We ran PBE0-1/3 on Ti2RuNiBi2 (space group No. 122) ((001) biaxial strain, ε∥ = +1.6%, ε⊥ = 0) and found that its calculated minimum direct energy gap is 1.766 eV.
We ran GGA-PBEsol on Hf2Fe7 (space group C2/m) (+1.12% shear strain between [100] and [010]) and found that its calculated energy gap is 0.00 eV.
We ran GGA-PBEsol on HfZrTiNi4As3P (space group No. 6) (ε_biax = +1% in the (001) plane) and found that its atomic volume is 15.0 Å³ per atom.
When TlGeBiI6 (space group No. 149) (lattice parameters set to CsGeBiI6 values) is calculated with B1WC, the calculated energy gap is 2.87 eV.
We ran PET-OMat-S (machine-learned potential) on Pd8Zn2P (space group C2/m) and found that its bulk modulus K is 145 GPa.
When Mn5Ni6Si (space group No. 71) is calculated with MACE-MPA-0 (machine-learned potential), the modulus of rigidity (Hill average) is 47.44 GPa, the Young's modulus (Voigt–Reuss–Hill average) is 128.5 GPa, the VRH Poisson's ratio is 0.355, the polycrystalline longitudinal elastic wave velocity vl is 5.339 km/s, the vt (polycrystal) is 2.534 km/s and the Debye temperature from elastic constants is 368.0 K.
We ran LDA on FeRu3 (space group Pmm2) and found that its calculated energy gap is 0.00 eV.
We ran HSE on Pb4SnSe3Te2 (space group I4mm) (-2% biaxial strain in the (001) plane) and found that its relative change in the (001) interplanar spacing is 1.295 %.
We ran GGA-PBEsol on a two-dimensional structure of HfTaS2Se2 (isotropic in-plane strain of +1.2%) and found that its DOS near EF (about ±0.2 eV) is 0.339 states/eV per atom, its strain energy is 3.028 meV per atom and its avg. in-plane σ2D (tension > 0) is 1.188 N/m.
We ran r²SCAN on NdMg2La (space group No. 225) (remark: not the ground state) and found that its formation energy from the elements is -0.08 eV atom⁻¹.
When GeBi2Te4 (R-3m) is measured, the volume is 29.61 Å³/atom (diffraction). We ran GFN1-xTB (tight binding) on GeBi2Te4 (space group No. 166) and found that its atomic volume is 28.2 Å³ per atom.
Experimentally, unstrained Cu2ZnSiS4 (Pmn21) has a volume of 18.26 Å³/atom (296 K, diffraction). We ran r²SCAN on Cu2ZnSiS4 (space group No. 7) (uniaxial strain ε = -1% along [100]) and found that its atomic volume is 17.8 Å³ per atom.
When KNbN2 (space group Fd-3m) (on the lattice of KVN2) is calculated with DD-r²SCANH, the calculated energy gap is 3.57 eV.
When Rh4CuAl5 (space group P4/mmm) is calculated with GGA-PBEsol, the DOS near EF (about ±0.2 eV) is 0.241 states/eV per atom.
We ran GGA-PBEsol on GaAl4PAs4 (space group No. 160) ([1-100]–[11-20] shear strain: +3.38%) and found that its electron effective mass m* is 0.34 m_e.
When Pb5SnSTeSe4 (space group No. 8) is calculated with HSE, the calculated minimum direct energy gap is 0.463 eV.